DFT results

[r2SCAN+D3(BJ)] Ga2TeSe (#156), -0.8% biaxial strain in the (0001) plane: volume per atom = 27.1 Å³ per atom
[GGA-PBEsol] cubic ZrO2: isotropic shear modulus μ (Hill approximation) = 110.2 GPa, Hill Young's modulus EH = 289.0 GPa, stiffness matrix element C12 = 107.1 GPa, stiffness matrix element C44 = 66.48 GPa, Poisson's ratio (Hill) = 0.311 [measured: Young's modulus 200 GPa (cubic, ceramic, 293 K), C12 110 GPa (cubic, single crystal), C44 60 GPa (cubic, single crystal, Y2O3-stabilised, 4-20 wt% Y2O3), Poisson's ratio 0.32 (cubic); ZrO2 (monoclinic, P21/c): shear modulus 97 GPa (polycrystal, extrapolated to zero porosity)]
[HSE06@PBE] LiNbO3 (lithium niobium oxide) (#167): theoretical bandgap energy = 3.48 eV [measured: LiNbO3 (R3c): band gap 4.0 eV (approximate)]
[GGA-PBE] ZrVN2 (P-6m2): ρ = 5.703 g/cm3, mean NN distance = 2.091 Å, lattice parameter a = 3.622 Å, lattice parameter c = 4.361 Å, mean Zr-site bond distance (CN = 4) = 2.114 Å
[GW (G0W0 from PBE)] rock-salt GeS (Fm-3m) (remark: doubtful: the gap is so narrow that the bands may be crossed or inverted): theoretical minimum direct band gap = 0.100 eV [measured: GeS (Pnma): smallest direct gap 1.59 eV (single crystal, 295 K, photoreflectance)]
[r²SCAN] dyscrasite (Ag3Sb) (#25), +2% uniaxial strain along [001]: distance from silver to the furthest atom in its first coordination sphere = 3.243 Å, average transverse strain = -0.825 %
[GGA-PBEsol] SnSe (tin selenide), two-dimensional crystal: frequency of the lowest Γ-point optical mode (negative values denote imaginary frequencies) = 19.26 cm⁻¹
[GGA-PBE] K2ReCl3Br3 (R3m), +3% shear strain between [0001] and [1-100]: total magnetic moment per atom = 0.33 μB per atom